r2SCAN run on orthorhombic V₃In₂Sn₅ (Fmm2) finished: maximum local magnetic moment = 2.25 μB, magnetization = 0.00 T, abs((N_↑ − N_↓)/(N_↑ + N_↓)) at EF = 0.00 %, lowest energy among non-FM spin configurations, referenced to FM = -68 meV per magnetic atom
DD-RSH-CAM run on AlBO3 (C2/c) finished: offset of the lowest direct gap above the band gap calculated with DD-RSH-CAM = 0.23 eV
r2SCAN run on trigonal Cd₂Zn₃O₅ (P3m1) finished: ΔHf = -1.46 eV per atom
r2SCAN run on orthorhombic TiS₂ (titanium disulfide) (Pnma) finished: cell volume per atom = 20.8 Å³/atom [lab value: TiS2 (C2/m): volume = 39.12 Å³/atom (diffraction)]
r2SCAN run on tetragonal FeCoAl₃ (I4mm) finished: density ρ = 5.37 g/cm3, E_hull (compound itself excluded from the hull) = 31 meV atom⁻¹, crystal binding energy relative to isolated atoms = 4.37 eV per atom, N(EF) = 0.24 per eV per atom
HSE06 run on monoclinic Ca₂AlVO₆ (P2₁) finished: computed minimum direct band gap = 3.16 eV
r2SCAN run on Cs5PtAu3 (P63/mmc) finished: cell volume per atom = 39.3 Å³/atom
r2SCAN+rVV10 run on monoclinic NbCo₃P₂ (Pm) finished: total magnetic moment per atom = 0.29 μB/atom
r2SCAN run on Ge2MoO7 (I212121) finished: ΔHf = -1.82 eV per atom
r2SCAN run on Cs3Cd2VSe6 (C2/c) finished: ΔHf = -1.08 eV per atom
r2SCAN+rVV10 run on orthorhombic Zn₂GaSbN₄ (Pmn2₁) finished: ΔHf = -0.21 eV per atom
r2SCAN+U run on monoclinic LuNiO₂ (P2₁/m) finished: modulus of rigidity = 45 GPa, elastic modulus = 123 GPa
r2SCAN run on tetragonal Th₂CoC₂ (I4/mmm) finished: modulus of rigidity = 61 GPa, elastic modulus = 159 GPa
r2SCAN run on monoclinic VNiSi₂ (P2₁) finished: density ρ = 5.67 g/cm3, E_hull (compound itself excluded from the hull) = 129 meV atom⁻¹, crystal binding energy relative to isolated atoms = 5.06 eV per atom, N(EF) = 0.61 per eV per atom
r2SCAN run on monoclinic InHf₃N₅ (P2₁/m) finished: ΔHf = -1.43 eV per atom
r2SCAN run on orthorhombic FeHf₂ZrN₅ (Pbam) finished: ΔHf = -1.41 eV per atom
PBEsol run on WC-type tantalum arsenide finished: modulus of rigidity = 114 GPa, elastic modulus = 286 GPa
HSE06 run on monoclinic Sr₂FeRuO₆ (C2/m) finished: computed minimum direct band gap = 2.37 eV
r2SCAN+rVV10 run on Mg3NTe2 (R-3m) finished: ΔHf = -0.85 eV per atom
r2SCAN run on triclinic ZrRuO₄ (P-1) finished: cell volume per atom = 11.2 Å³/atom
r2SCAN+U run on monoclinic BiVO₃ (Cc) finished: cell volume per atom = 12.4 Å³/atom
r2SCAN run on trigonal Ni₉N (P321) finished: computed band-gap energy = 0.00 eV
r2SCAN+U run on monoclinic FeCrTi₂Si₂O₁₀ (C2) finished: density ρ = 3.85 g/cm3, E_hull (compound itself excluded from the hull) = 44 meV atom⁻¹
r2SCAN+rVV10 run on rhombohedral ZrOSe (R-3m), ISPIN = 1 finished: density ρ = 5.73 g/cm3, crystal binding energy relative to isolated atoms = 6.47 eV per atom
r2SCAN run on monoclinic CuV₈O₂₀ (C2) finished: density ρ = 3.57 g/cm3, E_hull (compound itself excluded from the hull) = 27 meV atom⁻¹, crystal binding energy relative to isolated atoms = 5.76 eV per atom, N(EF) = 0.19 per eV per atom
PBEsol+DMFT at 600 K with a fixed double counting, paramagnetic run on Ti3Fe3GaSi2 (P-62m), double counting: fixed, bands: pbesol, kelvin: 600 finished: Eg (DMFT, paramagnetic) = 0.0 eV, ratio of the DMFT effective mass to the band mass = 2.23, DMFT electronic specific heat coefficient per formula unit = 59.3 mJ/(mol K²), maximum persistent local moment μ_loc (one Cartesian component, paramagnetic DMFT) = 0.84 μB, largest single-axis instantaneous local moment from dynamical mean-field theory = 1.92 μB
r2SCAN run on FeNi2Ge2 (Cm) (remark: the magnetic order is undecided) finished: total magnetic moment per atom = 0.43 μB/atom
r2SCAN run on monoclinic ScSbO₄ (P2/c) finished: ΔHf = -2.56 eV per atom
r2SCAN run on tetragonal perovskite bismuth cobaltite (remark: not an altermagnet) finished: degree of spin polarisation of a current flowing in the best direction = 0.00 %, maximal altermagnetic spin-splitting energy = 0.00 eV, average altermagnetic (AM) splitting of opposite-spin bands = 0.000 eV
r2SCAN run on Cu3Au-type Mn₃Sb finished: density ρ = 7.31 g/cm3, E_hull (compound itself excluded from the hull) = 57 meV atom⁻¹, crystal binding energy relative to isolated atoms = 3.13 eV per atom, N(EF) = 0.75 per eV per atom
a fit to the RPA's screening (on r2SCAN's bands) run on cubic GeO₂ (germanium dioxide) (Fd-3m) finished: inverse screening length μ = 1.46 Å⁻¹
r2SCAN+rVV10 run on monoclinic Mg₅Be₇As₈ (P2₁/m) finished: cell volume per atom = 16.5 Å³/atom